hcp Cu (space group P63/mmc), -1.6% biaxial strain in the (0001) plane | PBE+D3(BJ) (remark: doubtful) | mean in-plane stress (negative in compression): -5.852 GPa
PdAuAgBi (space group R-3m), at 5 GPa | r2SCAN meta-GGA | electronic density of states near the Fermi level (within about 0.2 eV): 0.291 states/eV per atom
ordered Ba₀.₅Sr₀.₅ZrO₃ (space group Amm2), +3.6% biaxial strain in the (001) plane | DFT (PBEsol) | volume: 15.0 Å³ per atom
HfP₂S₆ (space group Fdd2) | r2SCAN meta-GGA | hole eff. mass (directional harmonic avg.): 1.622 mₑ
BaPbTi₂O₆ (space group Pmm2), on the lattice of BaPbZr2O6 | MS2 | hole eff. mass (directional harmonic avg.): 1.278 mₑ
SnPb₃Se₄ (space group Pm-3m) | MACE-MPA-0 (machine-learned potential) (remark: without LO-TO splitting) | maximum zone-center phonon frequency (no LO-TO splitting): 85 cm⁻¹
AgF₂ (space group Fm-3m) | DFT-LDA | electronic density of states near the Fermi level (within about 0.2 eV): 2.012 states/eV per atom | average v_F: 1.067 10⁵ m/s
MgRuP₂ (space group R3m), at 4 GPa | r2SCAN meta-GGA | electronic density of states near the Fermi level (within about 0.2 eV): 0.800 states/eV per atom | average v_F: 3.602 10⁵ m/s
CoMoS2Se2, sheet, -3% uniaxial strain in its plane, at right angles to a shortest lattice vector | DFT (PBEsol) | calculated E_g: 0.00 eV
rosiaite (PbSb₂O₆), +1.6% biaxial strain in the (10-10) plane | rev-vdW-DF2 | volume: 15.9 Å³ per atom; vs experimental value: unstrained PbSb2O6 (P-31m): volume 14.49 Å³/atom (diffraction)
Ag (space group Fm-3m) | GFN1-xTB (tight binding) | Voigt–Reuss–Hill shear modulus: 21.58 GPa | Hill Young's modulus E_H: 60.84 GPa | C11: 130.2 GPa | C12: 103.3 GPa | C44: 29.67 GPa | Poisson's ratio (Hill): 0.410; vs experimental value: shear modulus 27 GPa (approximate), Young's modulus 79 GPa (fcc), C11 124 GPa (A1, single crystal, 298 K, adiabatic), C12 89.7 GPa (fcc, single crystal, 298 K), C44 45.4 GPa (cubic, 298 K), Poisson's ratio 0.38 (fcc)
MoReSe₄ (space group P-6m2), at 4.5 GPa | rev-vdW-DF2 | dilatation ΔV/V: -7.644 %
ScGaO₃ (space group R3c) | DFT (PBEsol) | crystal density: 5.088 g/cm3 | mean nearest-neighbour (NN) spacing: 1.960 Å | cell length a: 5.172 Å | c: 13.75 Å | mean Ga-site bond distance (CN = 6): 2.022 Å
K2WO4 (space group C2/m), +1.6% biaxial strain in the (001) plane | DFT (PBEsol) | hole eff. mass (directional harmonic avg.): 3.270 mₑ | strain energy E_s: 1.692 meV atom⁻¹ | mean in-plane stress (negative in compression): 0.895 GPa
Li₂MgSnGe₂ (space group R3m) | DFT-LDA | electronic density of states near the Fermi level (within about 0.2 eV): 0.167 states/eV per atom
CeO2 (space group P42/mnm) | DFT-LDA | crystal density: 6.290 g/cm3 | mean nearest-neighbour (NN) spacing: 2.224 Å | cell length a: 5.026 Å | c: 3.598 Å | shortest distance between cerium and a neighbouring atom: 2.224 Å; vs experimental value: CeO2 (Fm-3m): density 7.13 g/cm³ (298 K)
BaTiO₃ (space group I4/m), +2% biaxial strain in the (001) plane, other dimensions held | r2SCAN meta-GGA | hole eff. mass (directional harmonic avg.): 2.332 mₑ | strain energy E_s: 5.175 meV atom⁻¹ | mean in-plane stress (negative in compression): 2.962 GPa
Cd₂Bi₂Te₅ (space group P-3m1), on the lattice of Pb2Bi2Te5 | rev-vdW-DF2 | calculated E_g: 0.00 eV
ordered Zr₀.₅Ti₀.₅Ge (space group Pmmn) | SCAN | electronic density of states near the Fermi level (within about 0.2 eV): 0.375 states/eV per atom
ZrTi₂SnS₈, 2D form, +1% biaxial strain in its plane | MS2 | conduction band minimum below the vacuum level: 5.76 eV
ZrPtSi (space group Pnma), +1.5% biaxial strain in the (001) plane | DFT (PBEsol) | volume: 16.4 Å³ per atom; vs experimental value: unstrained ZrPtSi (Pnma): volume 16.17 Å³/atom (295 K, diffraction)
InMnCl3 (space group R3m) | DFT (PBEsol) (remark: not the ground state) | min. optical phonon freq. at Γ (imag. as negative): 22.50 cm⁻¹
ordered Hf₀.₂₅Ti₀.₇₅O₂ (space group C2/m) | PET-OMAD-S (machine-learned potential) | volume: 10.8 Å³ per atom
Ti₂NbGe₆ (space group C222), -1% biaxial strain in the (010) plane | DFT (PBEsol) | electronic density of states near the Fermi level (within about 0.2 eV): 0.337 states/eV per atom